DFT results

orthorhombic AlAgSTe in I2_12_12_1, no. 24; WC; hole mass (harmonic mean over directions): 0.475 m_e
anatase (titanium(IV) oxide); Buckingham (force field); volume: 11 Å³ per atom [observed: volume 11.36 Å³/atom (diffraction)]
cubic MoW in Fd-3m, no. 227; EAM (force field); shear modulus (Hill average): 138.1 GPa; Young's modulus (Hill average): 357.6 GPa; elastic constant C11: 485.9 GPa; elastic constant C12: 193.3 GPa; elastic constant C44: 132.9 GPa; Poisson's ratio (Hill average): 0.295
orthorhombic Ge2SSe in Pmn2_1, no. 31; r²SCAN+rVV10; lattice constant a: 3.705 Å; lattice constant b: 10.74 Å; lattice constant c: 4.489 Å; density: 4.763 g/cm³; mean distance to the nearest neighbour: 2.481 Å; shortest distance from S to its first shell of neighbours: 2.425 Å
monoclinic Ru2CaS5O in Cm, no. 8; r2SCAN; volume: 17 Å³ per atom
cubic double perovskite NbCrSr2O6, moments aligned ferromagnetically; mTASK; net moment: 0.3 μB per atom
rhombohedral Sn5SSe3Te in R3m, no. 160; r2SCAN; density: 5.834 g/cm³; mean distance to the nearest neighbour: 2.901 Å; lattice constant a: 4.264 Å; lattice constant c: 53.70 Å; mean distance from the Sn site to its 6 nearest neighbours: 3.053 Å
cubic YCa2SbO6 in Fm-3m, no. 225; PBEsol; mean electron mass: 0.36 electron masses
half-Heusler PtTiGe in F-43m, no. 216, ε_[110] = +0.75%, uniaxial; PBEsol (remark: doubtful); mean electron mass: 0.54 electron masses
tetragonal Hg2PoTe in P4/mmm, no. 123, ε_[110] = +3%, uniaxial; r2SCAN; volume: 30 Å³ per atom
Hf2CoMg in F-43m; PET-OMat-S (machine-learned potential) (remark: without LO-TO splitting); top optical phonon: 280 cm⁻¹
tetragonal HgCuAgSiS4 in I-4, no. 82; PET-OMAD-S+D3(BJ) (machine-learned potential); bulk modulus: 81 GPa
LuTaN2 in P63/mmc; r2SCAN; volume: 12 Å³ per atom
orthorhombic NbTi2Sb in Ama2, no. 40, (001) biaxial strain, ε = -2.25%; r2SCAN; longest distance from Ti to its first shell of neighbours: 3.421 Å; strain normal to the (001) plane: 2.684 %
trigonal TiIn2F6 in P-3m1, no. 164; rSCAN (remark: doubtful: it includes the strain energy of another functional's geometry); energy of formation: -2.9 eV per atom
orthorhombic CuCo2NbTi in Ama2, no. 40; HSE06; density of states within about 0.4 eV of the Fermi level: 0.507 states/eV per atom
LiIrSi2O6 in R3; r2SCAN; mean electron mass: 2.04 electron masses
rhombohedral potassium metaniobate in R3m, no. 160, (10-10) biaxial strain, ε = +2%; PET-OMat-S (machine-learned potential); energy relative to the unstrained cell: 3.080 meV/atom; mean in-plane stress, positive in tension: 2.108 GPa
CaInI3 in R3m; PBEsol (remark: without LO-TO splitting); top optical phonon: 178 cm⁻¹
tetragonal IrFe3Hf4 in P4/mmm, no. 123; HSE12s; net moment: 0.9 μB per atom
rhombohedral zinc metasilicate (ZnSiO3) in R32, no. 155; LDA (VWN); mean electron mass: 0.33 electron masses
orthorhombic PdCs2F3Br in Amm2, no. 38, (001) biaxial strain, ε = -1.5%; HSE06; volume: 27 Å³ per atom
FeRh2Al in P4/mmm, spins parallel; r2SCAN; net moment: 1.1 μB per atom
tetragonal TaAg2LiSe4 in I-4, no. 82; r2SCAN (remark: doubtful); mean electron mass: 0.80 electron masses